First-principles data

- HfZr₃S₆Se₂ (R-3m, no. 166): MACE-MPA-0+D3(BJ) (machine-learned potential) minimum optical phonon frequency ω_min at the Γ point (imaginary modes negative) 44.69 1/cm
- Ge₃SeTe₂ (Pmmn, no. 59): PET-OMat-S (machine-learned potential) mean atomic volume 26 Å³ per atom
- carborundum (SiC) (P6₃/mmc, no. 194): DFT-LDA calculated Eg 1.0 eV [lab value: SiC (phase not stated): band gap 2.86 eV (indirect)]
- CuAsSe (P2₁/m, no. 11), using the AgAsSe cell parameters: HSE06 hybrid DFT D(E) averaged from about 0.2 eV below to about 0.2 eV above EF 0.044 states/eV per atom
- Rh₈Ni (I4/mmm, no. 139): SevenNet-l3i5 (machine-learned potential) mean atomic volume 14 Å³ per atom
- BaSbO₃ (C2/m, no. 12), +2.25% axial strain in the [001] direction: DFT (PBEsol) calculated Eg 0.6 eV [lab value: unstrained BaSbO3 (breathing-distorted cubic perovskite, Fm-3m): smallest direct gap 2.54 eV (powder, 300 K, diffuse reflectance spectroscopy)]
- Ag₂AuGaF₆ (C2/m, no. 12): DFT-LDA electron effective mass 0.85 m_e
- RuCuC₅N₆O (I4mm, no. 107): PET-OMat-S (machine-learned potential) minimum optical phonon frequency ω_min at the Γ point (imaginary modes negative) 38.17 1/cm
- Ti₄AlC₂S (P-6m2, no. 187): DFT (PBEsol) enthalpy of formation -1.1 eV/atom
- orthorhombic TiNiSi (Pnma, no. 62), +2% axial strain in the [100] direction: r2SCAN meta-GGA a-axis length 6.254 Å, cell length b 3.616 Å, c-axis lattice parameter 6.950 Å, density 5.689 g/cm³, ⟨dNN⟩ 2.386 Å, minimum first-shell coordination distance d_min of Si 2.285 Å [lab value: TiNiSi (Pnma): a = 6.139 Å (powder, Guinier X-ray diffraction, on the paper's own axes)]
- zinc gallium sulfide (ZnGa₂S₄) (P-3m1, no. 164): PBEsol+D3(BJ) calculated Eg 0.6 eV
- LaBiCu₂O₄ (P-3m1, no. 164): WC mean atomic volume 18 Å³ per atom
- Sc₅PtAu₄ (P4/mmm, no. 123): AM05 (remark: doubtful: it includes the strain energy of another functional's geometry) enthalpy of formation -0.9 eV/atom
- VSb₃Se₈ (R-3m, no. 166): r2SCAN+D3(BJ) a-axis length 7.585 Å, c-axis lattice parameter 18.47 Å, density 5.672 g/cm³, ⟨dNN⟩ 2.624 Å
- Pd6Cu (R-3): HSE06 hybrid DFT mean atomic volume 15 Å³ per atom
- V₂TeSe₆ (C2/m, no. 12): r2SCAN+rVV10 enthalpy of formation -0.5 eV/atom
- Rh2AgCu3 (P4/mmm): HSE06 hybrid DFT calculated Eg 0.0 eV
- PtCo₂PdNi₄ (Pmmm, no. 47), +1% strain along the [100] axis, no transverse cell relaxation: MS-PBEl (remark: doubtful: the cells may be in different spin or electronic states, so their differences needn't come from the stated change) D(E) averaged from about 0.2 eV below to about 0.2 eV above EF 0.929 states/eV per atom, near-EF spin polarization -69.39 %, maximum spin magnetic moment on a single atom 2.047 μ_B
- Pt₄Cu₃AgPb₈ (P-3m1, no. 164): MACE-MPA-0 (machine-learned potential) minimum optical phonon frequency ω_min at the Γ point (imaginary modes negative) 32.02 1/cm
- CTi₂ (P-3m1, no. 164), using the CV₂ cell parameters: AM05 D(E) averaged from about 0.2 eV below to about 0.2 eV above EF 0.565 states/eV per atom, average vF 2.998 10⁵ m/s
- RhFeP₂ (P2₁/m, no. 11): PBEsol+DMFT largest lasting magnetic moment of any d shell in the paramagnetic regime 0.104 μ_B, largest instantaneous d-electron local moment 1.601 μ_B, quasiparticle mass enhancement 1.192
- Hf3Co4Al (R-3m): HSE06 hybrid DFT polycrystalline transverse sound velocity 2.967 km/s, Debye characteristic temperature from elastic data 392.8 K
- Pb2ZnS3 (I4/mmm): MACE-MPA-0 (machine-learned potential) (remark: without LO-TO splitting) highest-frequency Γ mode without LO–TO splitting 330 1/cm
- alpha-Al₄SiC₄: B1WC calculated Eg^dir 2.776 eV [lab value: smallest direct gap 3.2 eV (hexagonal wurtzite-type Al4SiC4, phase modulated spectroscopic ellipsometry)]
- BaY₂Hg₄ (Immm, no. 71): SevenNet-l3i5 (machine-learned potential) mean atomic volume 30 Å³ per atom
- Co2PdFe4 (I4mm), -0.8% biaxial strain in the (110) plane: MACE-MPA-0 (machine-learned potential) strain-induced change in total energy 1.728 meV atom⁻¹, avg. in-plane stress (+ = tension) -2.847 GPa
- Sr₄Au₃Sb (I4/mmm, no. 139), -1% (001) biaxial strain: rev-vdW-DF2 calculated Eg 0.0 eV
- ordered NiZr₀.₅Ti₀.₅ (C2/m, no. 12), under 2.5 GPa pressure: DFT (PBEsol) mean atomic volume 15 Å³ per atom
- Ti₄Ni₂Si₃Ge (Amm2, no. 38): r2SCAN meta-GGA mean atomic volume 14 Å³ per atom
- Ag₇Pt (C2/m, no. 12): r2SCAN+rVV10 mean atomic volume 17 Å³ per atom
- Ti3PtS8 (P-3m1), on the lattice of Hf3PtS8: HSE06+D3 calculated Eg^dir 1.248 eV
- Ca₂Au₂Ag₃ (C2/m, no. 12): BEEF-vdW mean atomic volume 23 Å³ per atom